Calculated properties

With vdW-DF3-opt2, we obtain for tistarite (dititanium trioxide) a bulk modulus of 226 GPa. Experimentally, it has a bulk modulus of 207.63 GPa (α-Al2O3 type, 296 K, adiabatic, Hill average of single-crystal constants, ultrasonic pulse). Calculations on mercury(II) telluride [F-43m] with GGA-PBEsol yield a bulk modulus of 42 GPa. Experiment gives it a bulk modulus of 43 GPa (zincblende). Calculations on perovskite europium(II) titanate [Pm-3m] with r²SCAN+D4 yield a bulk modulus of 198 GPa. As measured, it has a bulk modulus of 180.9 GPa (cubic perovskite, powder, 300 K, high-pressure x-ray diffraction). Calculations on barite (barium sulphate) with HSE06+D3 yield a bulk modulus of 60 GPa. In experiments on it, the bulk modulus is 53 GPa (barite, isotropic polycrystalline average). Calculations on calcium subnitride [R-3m] with vdW-DF3-opt2, Reuss's bound, as under hydrostatic pressure yield a bulk modulus of 35 GPa. Measurements on it find a bulk modulus of 45 GPa (synchrotron powder XRD in a diamond-anvil cell at room temperature). With HSEsol, we obtain for caesium manganese bromide [P63/mmc] a bulk modulus of 15 GPa. Calculations on rock-salt RbCl [Fm-3m] with r²SCAN0 yield a bulk modulus of 17 GPa. In experiments on it, the bulk modulus is 15.6 GPa (NaCl structure, 298 K, adiabatic). Calculations on A-lanthanum sesquioxide with B3LYP, Reuss's bound, as under hydrostatic pressure yield a bulk modulus of 112 GPa. As measured, it has a bulk modulus of 113 GPa (powder, high-pressure equation of state).